DFT results

## thorium dioxide (ThO₂) (space group Pnma)
DFT-LDA results
formation energy: -4.21 eV/atom
measured: ThO2 (Fm-3m): formation enthalpy -1227 kJ/mol (298.15 K, quoted from Huber et al.)

## In₃O₆Sc (space group R3)
MACE-MPA-0 (machine-learned potential) results
formation energy: -2.19 eV/atom

## CuIn₅Ni₄ (space group P4/m)
r²SCAN results
formation energy: -0.09 eV/atom

## Ca₂OS (space group P4/mmm)
r²SCAN results
remark: doubtful: it includes the strain energy of another functional's geometry
formation energy: -2.55 eV/atom

## SiGe (space group P63/mmc)
r²SCAN results
formation energy: 0.47 eV/atom

## Mg₄O₈SiTi (space group P3m1)
revPBE results
formation energy: -2.76 eV/atom

## CsLiO₆Ta₂ (space group Fm3̄m)
GGA-PBE results
formation energy: -2.43 eV/atom

## As₂GaIn (space group R3̄m)
GGA-PBEsol results
formation energy: -0.05 eV/atom

## GeNiPd (space group P4/nmm)
WC results
remark: doubtful: it includes the strain energy of another functional's geometry
formation energy: -0.50 eV/atom

## Cd₂Sn₂Ti₂Zr (space group Fmmm)
PET-MAD-S 1.6 (machine-learned potential) results
formation energy: -0.19 eV/atom

## Al₇Rh₃TaW (space group P312)
GGA-PBE results
formation energy: -0.36 eV/atom

## NbScSi₂ (space group Amm2)
PBE+D2 results
remark: doubtful: it includes the strain energy of another functional's geometry
formation energy: -0.34 eV/atom

## S₄TiZr (space group P6̄m2)
rev-vdW-DF2 results
formation energy: -1.44 eV/atom

## EuAg8P4 (space group I4/m)
PBE+U results
formation energy: 0.01 eV/atom

## Al₂As₅Ga₄Sb (space group Pm)
PET-MAD-S 1.6 (machine-learned potential) results
formation energy: -0.43 eV/atom

## W4Ag (space group I4/mmm)
SevenNet-l3i5 (machine-learned potential) results
remark: doubtful: it relaxed to a cell whose proportions differ from the given one's by over 8%
formation energy: 0.39 eV/atom

## LiLuO₂ (space group I4₁/amd)
GGA-PBEsol results
formation energy: -3.15 eV/atom

## Ge₂Ni₃PtSi₂ (space group Pm)
GGA-PBE results
formation energy: -0.44 eV/atom

## calcium hafnium sulfide (CaHfS₃) (space group P3m1)
PET-MAD-S 1.6 (machine-learned potential) results
remark: doubtful: it relaxed to a cell whose proportions differ from the given one's by over 8%
formation energy: -1.82 eV/atom

## AlNi₂O₄ (space group Fd3̄m)
PBE+U results
formation energy: -1.93 eV/atom

## Ti3NbN4 (space group P4/mmm)
GGA-PBE results
formation energy: -1.55 eV/atom

## Ni₂TiW (space group P4/mmm)
PET-OMat-S (machine-learned potential) results
formation energy: -0.13 eV/atom

## Se₄Te₄VW₃ (space group P3m1)
rev-vdW-DF2 results
formation energy: -0.33 eV/atom

## ScAgTe2 (space group R3m)
DFT-LDA results
remark: doubtful: it includes the strain energy of another functional's geometry
formation energy: -0.76 eV/atom